First-principles data

Task: estimate the hybrid DFT (HSE06) result for Pb1 Te2 Tl2 (space group R-3m).
Answer: calculated band gap 0.77 eV

Q: What does DFT (r2SCAN) give for In1 Sc1 (space group P4/mmm)?
A: The imaginary part of the interband dielectric function at 3 eV is 14 and the imaginary part of the interband dielectric function at 5 eV is 11.

Q: What does DFT (r2SCAN) give for Ba1 F4 Li1 Rb1 (space group Cmcm)?
A: The magnitude of the Li quadrupole coupling constant is 0.117 MHz, the highest Li NQR frequency is 0.059 MHz, the Ba-site Vzz is -8.29 ×10²¹ V/m², the asymmetry parameter η of the Ba EFG tensor is 0.34, the magnitude of the Ba quadrupole coupling constant is 47.3 MHz and the highest Ba NQR frequency is 24.1 MHz.

Q: What does r²SCAN+rVV10 give for C7H7BrN2S (space group P-1)?
A: The mean atomic volume is 11.5 Å^3/atom.
In experiments on it, the volume is 11.90 Å³/atom (100 K, diffraction).

Task: estimate the r²SCAN+U result for Ni1 O6 Se1 Zn2 (space group C2/c).
Answer: average on-site plus induced spin moment μs per Ni 2 Bohr magnetons

Task: estimate the DFT (r2SCAN) result for Nb5 Pd4 Pt1 (space group P4/mmm).
Answer: ρλ along the worst axis 10.7 ×10⁻¹⁶ Ω m²

Task: estimate the DFT (r2SCAN) result for Ga1 Si1 Ta4 (space group I422) (remark: metallic, and in good metals electrons carry most of the heat).
Answer: electronic part of the thermal conductivity at 300 K derived from the electrical resistivity via the W–F law 18 W/m·K, K/G 1.64, longitudinal elastic wave velocity (vl) 5.32 km s⁻¹, shear-wave speed cs 3.08 km s⁻¹, Debye velocity 3.42 km s⁻¹, Debye temperature (ΘD) 401 K and minimum lattice thermal conductivity 0.99 W/m·K

Task: estimate the r²SCAN+U+rVV10 result for Cr(NH3)3Br3 (space group P-1).
Answer: paramagnetic Curie–Weiss temperature -0.063 K

Q: What does DFT (r2SCAN) give for Nb9Pt4Ga (space group I4/mcm)?
A: The closest Ga–Ga contact distance is 2.61 angstrom, the closest Nb–Nb contact distance is 2.61 angstrom and the closest Pt–Pt contact distance is 2.61 angstrom.

Q: What does DFT (r2SCAN) give for Au3 Sb1 (space group Pmmn)?
A: The real relative permittivity (n² − k²) at 633 nm is -19 and the imaginary part of the relative permittivity at 633 nm is 20.

Q: What does r²SCAN+U give for Cl2 F1 Rb1 V1 (space group P4/mmm)?
A: The energy offset ΔE to the next same-spin valence band is 0.00 eV.

Q: What does r²SCAN+rVV10 shifted to the HSE06 gap give for B1 Cs1 Na2 Se3 (space group Pmmn)?
A: The photon energy hν at the 1 per micron onset of direct absorption is 3.59 eV, the calculated onset–gap separation (E_onset − E_gap) is 0.72 eV, the photon energy hν at the 10 per micron onset of direct absorption is 3.89 eV, the direct contribution to the absorption coefficient at 589 nm is 0.00 per μm and the ideal solar conversion efficiency of a 0.5 micron thick PV cell without phonon-assisted absorption is 1.6 %.

Task: estimate the DFT (r2SCAN) result for MnCo5 (space group Cmmm).
Answer: Mn 3d PDOS per atom integrated over occupied states 5.8, centre of gravity of the occupied Mn 3d states with respect to the Fermi energy -2.29 eV, Co 3d PDOS per atom integrated over occupied states 7.8 and centre of gravity of the occupied Co 3d states with respect to the Fermi energy -2.67 eV

Q: What does r²SCAN+rVV10 give for AcPtI (space group P-3m1)?
A: The calculated minimum direct band gap with spin-orbit coupling is 1.04 eV.

Q: What does DFT (r2SCAN) give for La2 N3 W1 (space group Immm)?
A: The ħω_p (intraband, unscreened) is 3.61 eV, the minimum unscreened plasma energy over polarizations is 2.19 eV, the lowest plasmon excitation energy is 1.33 eV, the transparency bandwidth above the plasmon resonance is 0.00 eV, the solar absorptance of an opaque sample is 59 % and the visible light transmission (VLT) through a 10 nm film is 45 %.

Task: estimate the DFT (r2SCAN) result for Rh3 Ti4 Zn1 (space group P4/mmm).
Answer: real relative permittivity (n² − k²) at 633 nm 2.3 and imaginary part of the relative permittivity at 633 nm 19